TaMoRuCo4Rh (Amm2), +3% uniaxial strain along [100] / MACE-MPA-0 (machine-learned potential) / strain energy 11.87 meV/atom / uniaxial stress σ (positive in tension) 9.652 GPa
hexagonal ScTe (scandium monotelluride) (P6₃/mmc, #194), -1% biaxial strain in the (0001) plane / hybrid DFT (HSE06) / volume per atom 24.8 Å³ per atom [measured: unstrained ScTe (P63/mmc): volume 24.71 Å³/atom (293 K, diffraction)]
orthorhombic CCl₂F₂ (dichlorodifluoromethane) (Fdd2, #43) / HSE06+D3 / computed energy band gap 7.62 eV
Co2NiPd (P21/m), on the lattice of Co2NiCu / DFT (r2SCAN) / computed energy band gap 0.00 eV
Zn4InAlO7 (P63/mmc), -1.6% uniaxial strain along [1-100] / DFT (r2SCAN) / mean transverse strain ε_trans 0.542 %
monoclinic ordered In₀.₅AlGa₀.₅AsBi (Cm, #8) / DFT (PBEsol) / ΔH_f -0.07 eV per atom
monoclinic Pt₃Fe₈Mn (P2/m, #10) / DFT (PBEsol) (remark: not the ground state) / D(E) averaged from about 0.4 eV below to about 0.4 eV above E_F 1.271 states/eV per atom / spin polarization near the Fermi level -15.74 % / max. atomic spin moment m_s 2.753 μB / VRH Poisson's ratio 0.356 / polycrystalline longitudinal sound velocity 4.296 km/s / transverse acoustic velocity v_T in polycrystalline form 2.030 km/s
wurtzite indium phosphide / DFT (r2SCAN) / volume per atom 25.7 Å³ per atom [measured: InP (F-43m): volume 25.03 Å³/atom (diffraction)]
NpRh2Ge2 (I4/mmm), +4.5% uniaxial strain along [001] / DFT (PBEsol) / net spin moment 0.83 Bohr magnetons per atom
trigonal Si₃NbHf₂N₆ (P3m1, #156) / DFT (r2SCAN) (remark: doubtful) / ΔH_f -0.80 eV per atom
trigonal CrMo₂W₂N₅ (P3m1, #156) / DFT (PBEsol) / D(E) averaged from about 0.4 eV below to about 0.4 eV above E_F 0.628 states/eV per atom
SiP2 (Pa-3), on the lattice of GeP2 / hybrid DFT (HSE06) / computed energy band gap 0.00 eV [measured: unstrained SiP2 (phase not stated): band gap 2.0 eV]
rhombohedral Al₂In₃N₄Sb (R3m, #160), at 3 GPa / DFT (LDA) / volume per atom 15.8 Å³ per atom
cubic AlNi₄U (F4̄3m, #216), +3% biaxial strain in the (001) plane / r2SCAN+rVV10 / strain energy 15.24 meV/atom / mean in-plane stress (negative in compression) 5.925 GPa
tetragonal Sn₃ZnPt₄Ce₂ (P4̄m2, #115), -2.25% biaxial strain in the (110) plane / PET-OMat-S (machine-learned potential) / volume per atom 22.2 Å³ per atom
cubic V₂Y₂O₇ (Fd3̄m, #227), +2.25% biaxial strain in the (111) plane / DFT (r2SCAN) / lattice parameter a 10.10 angstrom / density ρ 5.063 g/cm3 / nearest-neighbor distance averaged over all atoms 2.003 angstrom / shortest Y–neighbor distance in the first coordination shell 2.182 angstrom / distance from Y to its farthest first-shell neighbor 2.188 angstrom / strain perpendicular to the (111) plane -1.745 % [measured: unstrained V2Y2O7 (Fd-3m): a = 10.014 Å (X-ray diffraction)]
trigonal ZnMn₃SeTe₃ (P3m1, #156) / DFT (r2SCAN) / max. atomic spin moment m_s 4.491 μB / median photon energy of the optical transitions 4.955 eV
HfZr5C6 (C2/m) / PET-OMAD-S (machine-learned potential) / volume per atom 12.6 Å³ per atom
Cr4TlGa (P4/nmm) / mBEEF / D(E) averaged from about 0.4 eV below to about 0.4 eV above E_F 0.851 states/eV per atom / spin polarization near the Fermi level 21.56 % / max. atomic spin moment m_s 2.824 μB
tetragonal Al₃Mn₄ (I4/mmm, #139) / PET-OMat-S (machine-learned potential) / bulk modulus B 157 GPa
orthorhombic Mn₂Pd₃Fe₃ (Pmmm, #47), -1.6% biaxial strain in the (001) plane / DFT (r2SCAN) (remark: not the ground state) / lattice parameter a 3.452 angstrom / cell length b 3.877 angstrom / lattice parameter c 8.295 angstrom / density ρ 8.924 g/cm3 / nearest-neighbor distance averaged over all atoms 2.596 angstrom / shortest Fe–neighbor distance in the first coordination shell 2.596 angstrom
rhombohedral CuSb₂PtO₆ (R3, #146) / WC (remark: doubtful: it includes the strain energy of another functional's geometry) / ΔH_f -0.82 eV per atom
triclinic C₁₆H₁₄IN₃Te₂ (P1, #1) / rVV10 / ΔH_f 0.04 eV per atom
rhombohedral ordered YP₀.₈Sb₀.₂ (R3̄m, #166) / SevenNet-l3i5 (machine-learned potential) / volume per atom 24.2 Å³ per atom